First-principles data

PBEsol run on DyO4V (I4_1/amd) finished: modulus of elasticity in shear (isotropic) = 52.1 GPa, Young's modulus (isotropic average) = 139 GPa, ν_iso = 0.337, elastic constant C11 = 258 GPa, elastic constant C12 = 51.4 GPa, elastic constant C13 = 89.2 GPa [observed: C11 242 GPa, C12 50 GPa (tetragonal I4_1/amd, 298 K, Brillouin scattering)]
r2SCAN run on O'3-NaNiO2 (C2/m) finished: a = 5.335 angstrom, lattice constant b = 2.823 angstrom, unit cell dimension c = 5.553 angstrom, unit-cell angle β = 110.85 degrees [observed: a = 5.319, b = 2.845, c = 5.583 Å (Rietveld refinement of powder X-ray and neutron diffraction, on the paper's own axes)]
HSE06 run on CdSe4SnTl2 (I-42m) finished: mean atomic volume = 29.2 Å³/atom
QSGW run on ClF6Na3Sn2 (R-3c), at the r²SCAN equilibrium geometry finished: calculated Eg^dir = 7.14 eV
HSE06 run on A15 IrTi3 finished: formation enthalpy = -0.63 eV per atom
PBE0 run on Ba5Ta4O15 (P-3m1) finished: calculated Eg^dir = 5.42 eV
revPBE+D3 run on O4VYb (I4_1/amd) (remark: without LO-TO splitting) finished: maximum zone-center phonon frequency (no LO-TO splitting) = 882 cm-1 [observed: highest zone-centre phonon 898 cm⁻¹ (Raman)]
LAK run on NiPS3 (C2/m), based on the r²SCAN-rVV10 crystal structure finished: calculated energy gap = 1.96 eV [observed: optical gap 1.8 eV (roughly, the onset of absorption above weak d–d peaks, between 10 and 400 K, by spectroscopic ellipsometry, on a single crystal)]
PBE run on tetragonal BaC2 finished: formation enthalpy = 0.07 eV per atom [observed: formation enthalpy -18 kcal/mol (298 K)]
vdW-DF2 run on Bi2Ga4O9 (Pbam) finished: formation enthalpy = -1.76 eV per atom
optB88-vdW run on strontianite (CO3Sr) (Pnma) finished: K0 = 65 GPa [observed: bulk modulus 59 GPa (strontianite (aragonite type), single crystal, 298 K, adiabatic, from single-crystal stiffnesses, Brillouin spectroscopy)]
r2SCAN0 run on tetragonal CeO4V (I4_1/amd) finished: elastic constant C33 = 320 GPa, elastic constant C44 = 41.5 GPa, elastic constant C66 = 8.1 GPa
G0W0@HSE06 run on Ba4Ga5LiSe12 (P-42_1c), based on the r²SCAN-rVV10 crystal structure finished: calculated energy gap = 3.63 eV
r2SCAN run on B2U (P6/mmm) finished: mean atomic volume = 11.2 Å³/atom [observed: volume 11.28 Å³/atom (diffraction)]
SCAN run on 3R-AgGaO2 finished: mean atomic volume = 11.9 Å³/atom [observed: AgGaO2 (Pna21): volume 13.59 Å³/atom (293 K, diffraction)]
r2SCAN+U run on FeGdO3 (Pnma) finished: modulus of elasticity in shear (isotropic) = 87.8 GPa, Young's modulus (isotropic average) = 228 GPa, ν_iso = 0.301, elastic constant C11 = 296 GPa, elastic constant C12 = 141 GPa, elastic constant C13 = 145 GPa
optB88-vdW run on BiMn2O5 (Pbam) finished: a = 7.518 angstrom, lattice constant b = 8.614 angstrom, unit cell dimension c = 5.751 angstrom [observed: a = 7.53, b = 8.528, c = 5.754 Å (orthorhombic Pbam, phase P1 (magnetic ground state), 10 K, synchrotron powder XRD, on the paper's own axes)]
HISS run on Mo4O15Y2 (P2_1/c), at the r²SCAN equilibrium geometry finished: calculated Eg^dir = 5.56 eV
vdW-DF-cx run on rock-salt BrLi (Fm-3m) finished: formation enthalpy = -1.59 eV per atom [observed: formation enthalpy -1.82 eV/atom (NaCl type, 298 K)]
r2SCAN run on AuCl4Rb (C2/c) finished: mean atomic volume = 29.8 Å³/atom [observed: volume 29.33 Å³/atom (diffraction)]
HSEsol run on CuCrO2 (R-3m) (remark: the highest of several in any direction) finished: Γ-point LO phonon wavenumber = 799 cm-1
LDA run on chalcopyrite CdGeAs2 (I-42d) finished: longitudinal velocity of sound = 4.32 km s⁻¹, transverse acoustic velocity = 2.33 km s⁻¹, Debye characteristic temperature = 265 K [observed: longitudinal speed of sound 3.78 km/s, Debye temperature 257 K (chalcopyrite, 4.2 K, from elastic constants)]
PBE run on CsSe3YZn (Cmcm) finished: a = 4.185 angstrom, lattice constant b = 16.277 angstrom, unit cell dimension c = 11.022 angstrom [observed: a = 4.141, b = 15.815, c = 10.928 Å (153 K, diffraction, on the paper's own axes)]
PBE run on hexagonal InSc3 finished: mean atomic volume = 23.3 Å³/atom [observed: volume 23.13 Å³/atom (diffraction)]
vdW-DF3-opt2 run on LiCa3OsO6 (R-3c) finished: a = 9.222 angstrom, unit cell dimension c = 10.727 angstrom [observed: a = 9.274, c = 10.78 Å (290 K, diffraction)]
B3LYP run on CaN2Zn2 (P-3m1) finished: formation enthalpy = -0.43 eV per atom
rev-vdW-DF2 run on Ni3O6Te (R3) finished: formation enthalpy = -0.91 eV per atom [observed: formation enthalpy -1265 kJ/mol (powder, 298 K, transpiration vapour pressure)]
HSE06+D3 run on CuCd(SeO3)2 (P21/c) finished: local spin moment on Cu = 0.75 μB
HSE06 run on Ba2InSbSe5 (Cmc2_1) finished: formation enthalpy = -1.33 eV per atom
r2SCAN+D4 run on matlockite-type BrFPb finished: a = 4.174 angstrom, unit cell dimension c = 7.634 angstrom [observed: a = 4.18, c = 7.59 Å]
HSE06+D3 run on tetragonal InTe2Tl (I4/mcm) finished: calculated energy gap = 0.63 eV [observed: band gap 0.86 eV (indirect)]
LAK run on Ba2BiFeS5 (Pnma) finished: local spin moment on Fe = 3.64 μB [observed: ordered moment 3.78 μB (orthorhombic Pnma, for Fe, neutron powder diffraction)]